Calculated properties

ordered W₀.₅Mo₀.₅(010) (space group Cmmm), 4.5 Å film by DFT (PBE) (remark: doubtful) -> density of states within about 0.2 eV of the Fermi energy 1.202 states/eV per atom
CuPt-ordered In₀.₅Ga₀.₅Sb by SCAN (remark: doubtful: it includes the strain energy of another functional's geometry) -> E_f -0.14 eV per atom
SiSe2 (space group I-42d) by PET-OMat-S (machine-learned potential) -> E_f -0.42 eV per atom; vs lab value: SiSe2 (Ibam): formation enthalpy = -180 kJ/mol (298 K, thermochemical tables)
ordered Sn₀.₅Si₀.₅O₂ (space group Pmn2₁) by DFT (r2SCAN) (remark: doubtful: it includes the strain energy of another functional's geometry) -> E_f -2.26 eV per atom
fcc copper(111), 10.5 Å film by PBEsol+D3 -> density of states within about 0.2 eV of the Fermi energy 0.291 states/eV per atom
KRbSn₂O₃ (space group R3̄m), antimony replacing tin, 1 in 8 by PBEsol+D3 (remark: doubtful) -> net spin magnetization integrated over the cell 0.376 μ_B, max. atomic spin moment m_s 0.128 μ_B
orthorhombic GeS (space group Pnma), sheet, 1 layer by DFT (PBEsol) -> electron affinity (EA) 3.44 eV; vs lab value: GeS (Pnma): electron affinity = 4.11 eV (photoemission ionisation energy minus band gap)
InSb3SeTe5 (space group Pm) by SevenNet-0+D3(BJ) (machine-learned potential) -> bulk modulus B 43 GPa
ordered Zr₀.₅Ti₀.₅Si₂ (space group F222) by DFT (PBEsol) -> volume per atom 15.1 Å³/atom
Sc₂In₂AlGaN₆ (space group Cm) by DFT-LDA (remark: doubtful: it includes the strain energy of another functional's geometry) -> E_f -1.09 eV per atom
YInN2 (space group P4/mmm) by DFT (PBE) -> volume per atom 14.2 Å³/atom
ordered In₀.₅Al₀.₅As (space group P1), neutral indium vacancy (site 2 of 3), 24-atom cell by hybrid DFT (HSE06) -> calculated maximum gap around the Fermi energy 1.029 eV, calculated electronic gap between occupied and empty levels 0.000 eV